Ba2YTi3O8 (space group P4/mmm) / DFT-r2SCAN / volume per atom: 12.8 A^3/atom
ZrHgS2 (space group No. 2) / vdW-DF3-opt2 / volume per atom: 25.0 A^3/atom
silver arsenate (space group No. 218) / DFT-r2SCAN / volume per atom: 14.5 A^3/atom [measured: volume 14.31 Å³/atom (diffraction)]
Zr7Se (space group No. 225) / DFT-r2SCAN / volume per atom: 21.9 A^3/atom
Ba4SbCl5 (space group No. 31) / DFT-r2SCAN / volume per atom: 33.9 A^3/atom
Cd5OS4 (space group No. 82) / DFT-HSE06 / volume per atom: 23.2 A^3/atom
PbZn11Mo12O48 (space group C2) / r2SCANh / volume per atom: 11.1 A^3/atom
Sn3Nb12Ti (space group No. 47) / DFT-r2SCAN / volume per atom: 18.5 A^3/atom
MoGaSi (space group Cmcm) / DFT-r2SCAN / volume per atom: 14.4 A^3/atom
NiLaI (space group No. 194) / r2SCAN+rVV10 / volume per atom: 29.2 A^3/atom
padmaite (PdBiSe) / r2SCAN+rVV10 / volume per atom: 22.5 A^3/atom
ZnIr2Ca2 (space group No. 71) / DFT-r2SCAN / volume per atom: 20.4 A^3/atom
Ni4ZnO5 (space group No. 12) / r2SCAN+U / volume per atom: 9.3 A^3/atom
Nb4Hf4C3N (space group No. 6), spin polarization neglected / DFT-r2SCAN / volume per atom: 14.9 A^3/atom
Zr2CSe MAX phase (space group P63/mmc) / r2SCAN+rVV10 / volume per atom: 16.4 A^3/atom
Dy3InN (space group Pm-3m) / DFT-r2SCAN / volume per atom: 22.0 A^3/atom [measured: volume 21.92 Å³/atom (diffraction)]
LiBa3N (space group C2/m), no spin / DFT-r2SCAN / volume per atom: 40.9 A^3/atom
WTaB2 (space group No. 38) / DFT-r2SCAN / volume per atom: 10.8 A^3/atom
AlSmSrO4 (space group No. 63) / DFT-r2SCAN / volume per atom: 12.1 A^3/atom
Ga2FeMn3 (space group No. 8) / DFT-r2SCAN / volume per atom: 13.7 A^3/atom
2H-tungsten ditelluride / r2SCAN+D4 / volume per atom: 25.9 A^3/atom
MoZrN2 (space group No. 187) / DFT-r2SCAN / volume per atom: 10.9 A^3/atom
FeCuO3 (space group No. 148) / r2SCAN+U+rVV10 / volume per atom: 9.7 A^3/atom
PX-phase lead titanate / DFT-HSE06 / volume per atom: 14.8 A^3/atom [measured: volume 14.65 Å³/atom (293 K, diffraction)]